Formula; Space group; System; experiment; Method; Volume [Å³/atom]
D1a WNi4; -; -1.2% uniaxial strain along [110]; unstrained WNi4 (I4/m): volume = 11.67 Å³/atom (diffraction); HSE; 11.3
LuPtP; P-6m2; -; -; r²SCAN; 18.2